DFT results

r2SCAN meta-GGA predicts that the (11-20) surface plane of MoW2SiC4 (space group P3m1, #156) (thickness t = 6.2 Å) (remark: doubtful: the cells may differ in a second way, such as a distortion that only some of them made, so their differences needn't come from the stated change) has a near-Fermi-level density of states (DOS, window half-width ≈ 0.2 eV) of 0.310 states/eV per atom.
optPBE-vdW gives silver incorporated on the zinc sublattice in InZnHfSc (space group P4mm, #99) (1/8 substitution) a near-Fermi-level density of states (DOS, window half-width ≈ 0.4 eV) of 0.817 states/eV per atom.
r2SCAN meta-GGA gives Mn3Cr3Fe5Si5 (space group R3m) (remark: doubtful) a VRH Poisson's ratio of 0.218, a polycrystalline longitudinal elastic wave velocity vl of 6.575 km/s, a transverse acoustic velocity vT in polycrystalline form of 3.946 km/s and a θD from elastic constants of 577.3 K.
SG4 predicts that phosphorus incorporated on the tin sublattice in SnIrSe (space group P21/c, #14) (1/12 substitution) (remark: doubtful: it includes the strain energy of another functional's geometry) has a substitution energy E_sub of 0.86 eV.
r2SCAN meta-GGA predicts that the (11-20) surface plane of CrFrSe2 (space group R-3m, #166) (thickness t = 3.9 Å) has a vacuum work function of 3.28 eV.
HSE06 hybrid DFT predicts that the (100) surface plane of barite (barium sulfate) (thickness t = 8.8 Å) has a surface energy γ of 0.52 J m-2.
PET-OMAD-S (machine-learned potential) gives the (001) surface plane of silver(I) nitrate (space group P21212, #18) (thickness t = 20.4 Å) a surface energy γ of 0.21 J m-2.
r2SCAN meta-GGA gives a neutral Pt-on-Ti antisite (site 2 of 2) in Ti3PtSe6 (space group R-3) (30-atom cell) an average outward relaxation of the first-neighbor shell around the defect of -0.017 Å and a maximum host-atom displacement Δr_max of 0.142 Å.
N12 predicts that Ni2VTiGe4 (space group I4/mmm, #139) has a near-Fermi-level density of states (DOS, window half-width ≈ 0.4 eV) of 0.720 states/eV per atom.
HSE06 hybrid DFT predicts that the (11-20) surface plane of BiInTe2 (space group R3m, #160) (thickness t = 8.8 Å) has an ionisation energy of 4.73 eV.
r2SCAN meta-GGA predicts that the (110) surface plane of AlAgYCa (space group F-43m, #216) (thickness t = 10.2 Å) (remark: doubtful) has a near-Fermi-level density of states (DOS, window half-width ≈ 0.2 eV) of 0.602 states/eV per atom.
TASK predicts that the (110) surface plane of TaNaN2 (space group I-42d, #122) (thickness t = 7.5 Å) has an ionisation energy of 3.56 eV.
HSE06 hybrid DFT gives the (001) surface plane of InSeO3F (space group P-1, #2) (thickness t = 19.6 Å) a calculated energy band gap of 4.51 eV.
HSE06 hybrid DFT gives the (100) surface plane of HgCd4SSe4 (space group Imm2, #44) (thickness t = 8.6 Å) a surface energy γ of 0.29 J m-2.
r2SCAN meta-GGA predicts that the (10-10) surface of Sc2Zn2O5 (space group P-3m1) (8.3 Å film) has a surface energy γ of 1.34 J m-2.
In experiments on GaMn (R-3m), a = 12.605, c = 8.042 Å (single crystal, single-crystal X-ray diffraction). DFT (PBEsol) gives GaMn (space group R-3m, #166) an a-axis lattice constant of 12.32 Å and a cell length c of 7.624 Å.